[GGA-PBEsol] hexagonal InGaO3, +3% strain along [0001], no Poisson relaxation: static dielectric constant = 14
[GGA-PBEsol] rutile TiO2 (space group P42/mnm) (remark: doubtful): static dielectric constant = 446 [experiment: static permittivity 114 (rutile, pigment)]
[GGA-PBEsol] Na2PdC2 (space group No. 164), +1% biaxial strain parallel to (0001) (remark: doubtful): static dielectric constant = 13
[GGA-PBEsol] alpha-KHF2 (space group I4/mcm), +1.5% uniaxial strain along [110]: static dielectric constant = 6
[GGA-PBE] PbSiC2 (space group No. 156), -1.5% biaxial strain parallel to (10-10) (remark: doubtful): static dielectric constant = 15
[GGA-PBEsol] MgCdSSe (space group No. 160): static dielectric constant = 8
[GGA-PBEsol] Mg2GeSiO6 (space group No. 146): static dielectric constant = 10
[GGA-PBE] hexagonal gallium mononitride, +2% strain along [1-100], no Poisson relaxation: static dielectric constant = 11 [experiment: unstrained GaN (2H, P63mc): static permittivity 9.9 (300 K)]
[GGA-PBEsol] CaMgTe2 (space group P3m1), +3.6% biaxial strain in the (0001) plane: static dielectric constant = 8
[GGA-PBEsol] calcite-type zinc(II) carbonate, +0.8% biaxial strain parallel to (0001): static dielectric constant = 11 [experiment: unstrained ZnCO3 (R-3c): static permittivity 9.58 (powder, coaxial line at 900 MHz)]
[GGA-PBE] magnesium monoxide (MgO) (space group No. 225), +0.75% [110] uniaxial strain: static dielectric constant = 11 [experiment: unstrained MgO (periclase, Fm-3m): static permittivity 9.7 (at 1 MHz)]
[r²SCAN] Al2ScN3 (space group No. 156): static dielectric constant = 10
[r²SCAN] Ga6P5As (space group No. 156): static dielectric constant = 11
[GGA-PBEsol] 4H-zinc monoselenide, +2.4% biaxial strain parallel to (0001) (remark: doubtful): static dielectric constant = 11 [experiment: unstrained ZnSe (F-43m): static permittivity 9.1 (unclamped)]
[GGA-PBE] zincblende aluminium arsenide, -2.4% [001] uniaxial strain: static dielectric constant = 12 [experiment: unstrained AlAs (zincblende, F-43m): static permittivity 10.1 (298 K)]
[GGA-PBE] rocksalt rubidium hydride: static dielectric constant = 9
[GGA-PBE] Ti2GeO6 (space group C222), on the lattice of Ti2SnO6: static dielectric constant = 9
[GGA-PBEsol] sodium hydrogen fluoride (NaHF2) (space group No. 166), -2.4% [0001] uniaxial strain: static dielectric constant = 4
[GGA-PBEsol] zinc-blende AlP (space group F-43m), at 6 GPa: static dielectric constant = 10 [experiment: AlP (F-43m) at ambient pressure: static permittivity 9.8 (300 K)]
[GGA-PBEsol] GaAlP2 (space group No. 115), biaxially strained by +2.4% in the (110) plane, cell otherwise fixed: static dielectric constant = 12
[GGA-PBE] MgCd3Se4 (space group No. 38) (remark: doubtful): static dielectric constant = 10
[GGA-PBEsol] Cu2InGaO4 (space group No. 164) (remark: doubtful): static dielectric constant = 10
[GGA-PBEsol] In3AlP4 (space group No. 160), -2% biaxial strain parallel to (0001) (remark: doubtful): static dielectric constant = 13
[GGA-PBE] β-beryllium monoxide, -2% biaxial strain parallel to (001): static dielectric constant = 7 [experiment: unstrained BeO (P63mc): static permittivity 6.5 (ceramic, at 1 MHz)]